Computed values

CdF2 (P4_2/mnm) by r²SCAN0 => volume 15 Å³/atom; vs measured: CdF2 (Fm-3m): volume = 13.03 Å³/atom (diffraction)
Zr3GaN2 (P6_3/mmc), (10-10) surface plane by r²SCAN => surface energy 1.6 J/m2
ErNi2Si2 (I4/mmm) by r²SCAN => energy of formation -0.9 eV/atom
TiCdLi2O4 (I-42m) by HSE => net moment 0.0 μB/atom
Y2NaTe3 (Immm) by r²SCAN+rVV10 => volume 30 Å³/atom
Al2K2Te3S (C2) by HSE => computed least direct gap 3.38 eV
ZnYPO (R-3m) by r²SCAN => lattice thermal conductivity along a at 300 K by the Boltzmann equation in r2SCAN 9.80 W/(m K), lattice thermal conductivity along b at 300 K by the Boltzmann equation in r2SCAN 9.80 W/(m K), lattice thermal conductivity along c at 300 K by the Boltzmann equation in r2SCAN 6.06 W/(m K), free path beyond which half of the heat is carried at 300 K by the Boltzmann equation in r2SCAN 68.5 nm, mean lattice thermal conductivity with one isotope of each element at 300 K by the Boltzmann equation in r2SCAN 8.72 W/(m K), share of the heat-carrying phonons' scattering that is by four-phonon collisions at 300 K by the Boltzmann equation in r2SCAN 7.0 %
rhodonite (MnSiO3) (P-1), (01-1) surface by r²SCAN+U => surface energy 0.7 J/m2
Bi2RhLu6 (P-62m) by r²SCAN => largest atomic moment 0.22 μB, magnetisation 0.15 T, size of the spin polarisation at Fermi level 32 %, lead of parallel spins over the best other order 5 meV per magnetic atom
ZnInPS (R3m) by HSE => net moment 0.0 μB/atom
V3MoO6 (R32), temperature: 300 by r²SCAN => share of the heat-carrying phonons' scattering that is by four-phonon collisions at 300 K by the Boltzmann equation in r2SCAN 4.1 %, free path beyond which half of the heat is carried at 300 K by the Boltzmann equation in r2SCAN 50.5 nm
CaOHCl (P6_3mc) by HSE06+D3 => volume 15 Å³/atom
Ti2SnC MAX phase (P63/mmc), (10-12) surface by r²SCAN => surface energy 1.8 J/m2
TlAgCd2Se4 (Cm) by r²SCAN => bulk modulus 46 GPa
CuY4S3 (Pm-3m) by HSE => density 4.95 g/cm³, energy above competing phases 61 meV/atom
CaBPO5 (P3121) by HSE => computed least direct gap 7.38 eV
ZrHfSb (Pnma) by the Boltzmann equation for a metal (on r²SCAN's electron-phonon coupling, with PBEsol's spin-orbit correction) => mean free path of electrons at 300 K in r2SCAN, with any correction for spin-orbit coupling 3.6 nm, phonon-limited resistivity at 300 K 63.02 μΩ cm, resistivity at 300 K of a square wire 8 nm wide in r2SCAN, with any correction for spin-orbit coupling 64.8 μΩ cm, Drude lifetime of the electrons at 300 K in r2SCAN, with any correction for spin-orbit coupling 9.9 fs, ratio of the highest to the lowest resistivity by direction in r2SCAN, with any correction for spin-orbit coupling 1.67, phonon-limited resistivity at 300 K along the best direction in r2SCAN, with any correction for spin-orbit coupling 47.91 μΩ cm
Pt4La3 (R-3) by r²SCAN => phonon-limited resistivity at 300 K along the best direction 51.09 μΩ cm
hexagonal InGdO3 by HSE => computed least direct gap 3.67 eV, computed band gap with spin-orbit coupling 3.42 eV
Ga3Co8Fe4Ge (Pm-3m) by r²SCAN => volume 11 Å³/atom
Ho2ZnSb4 (P-4m2), (110) surface by r²SCAN => surface energy 0.7 J/m2
Mn3Li2Si2O8 (P1) by r²SCAN+U => energy of formation -2.5 eV/atom
Zr4C3N (R-3m) by r²SCAN => depth of absorption at 30.4 nm by TDDFT 7.3 nm, depth of absorption at 58.4 nm by TDDFT 11.5 nm, reflectance at 30.4 nm by TDDFT 6.74 %, reflectance at 58.4 nm by TDDFT 17.7 %
MoYO3 (Pnma) by r²SCAN+U with independent particles and r²SCAN+U's gap => Abbe number 20.5, spread of the onset of absorption between polarisations 0.09 eV, electronic permittivity by independent particles 4.97, absorption coefficient at 589 nm 0.00 per μm, limiting solar efficiency of a film 50 nm thick 0.6 %
PtTa (Pmma) by GGA-PBEsol => density 19.58 g/cm³, energy above competing phases 18 meV/atom, states at Fermi level 0.79 per eV per atom
Rb2BaC2O6 (R-3m) by a learned potential, harmonic, on a structure that the potential relaxed and DFT didn't => lowest optical phonon at Γ (negative if imaginary) by a learned potential 75 cm⁻¹, highest phonon at Γ without the LO shift by a learned potential 1427 cm⁻¹, lowest phonon among the waves that double the cell (negative if imaginary) by a learned potential 41 cm⁻¹, most imaginary phonon (negative, or 0 if there is none) by a learned potential 0 cm⁻¹, top of the phonon spectrum by a learned potential 1548 cm⁻¹, mean phonon frequency by a learned potential 461 cm⁻¹
Ga4BaO7 (C2/c), temperature: 300, mass of: Ba, mass: 40.1 by Boltzmann equation in r²SCAN, with Ba's mass set to 40.1 => mean lattice thermal conductivity at 300 K by the Boltzmann equation in r2SCAN, with one element's mass changed 5.54 W/(m K), lattice thermal conductivity in its best direction at 300 K by the Boltzmann equation in r2SCAN, with one element's mass changed 7.64 W/(m K), lattice thermal conductivity in its worst direction at 300 K by the Boltzmann equation in r2SCAN, with one element's mass changed 4.39 W/(m K), ratio of the best direction's lattice thermal conductivity to the worst's at 300 K by the Boltzmann equation in r2SCAN, with one element's mass changed 1.74, mean lattice thermal conductivity with one isotope of each element at 300 K by the Boltzmann equation in r2SCAN, with one element's mass changed 5.56 W/(m K), mean width of the phonons, as a share of their frequency, at 300 K by the Boltzmann equation in r2SCAN, with one element's mass changed 1.82 %
Ga6Pt4Y (P-6m2) by r²SCAN => volume 17 Å³/atom
Mg3Ca4H14 (P-62m) by r²SCAN => density 1.79 g/cm³, energy above competing phases 1 meV/atom, cohesive energy 2.70 eV/atom
Mo4Sr7O19 (C2/m) by G0W0@r²SCAN => electrons' onset of fast impact ionisation by G0W0 8.78 eV, computed band gap by G0W0, as the ionisation rates use it 3.95 eV, holes' onset of fast impact ionisation by G0W0 4.7 eV, lifetime of electrons 15 eV above the conduction bottom by G0W0 1.31 fs
tetragonal WNiSr2O6, (112) surface plane by r²SCAN+U => surface energy 1.2 J/m2
Zn3TeS2 (Cc) by r²SCAN => lattice thermal conductivity along a at 300 K by the Boltzmann equation in r2SCAN 14.55 W/(m K), lattice thermal conductivity along b at 300 K by the Boltzmann equation in r2SCAN 12.53 W/(m K), lattice thermal conductivity along c at 300 K by the Boltzmann equation in r2SCAN 13.87 W/(m K), free path beyond which half of the heat is carried at 300 K by the Boltzmann equation in r2SCAN 216.8 nm, mean lattice thermal conductivity with one isotope of each element at 300 K by the Boltzmann equation in r2SCAN 14.36 W/(m K), share of the heat-carrying phonons' scattering that is by four-phonon collisions at 300 K by the Boltzmann equation in r2SCAN 17.2 %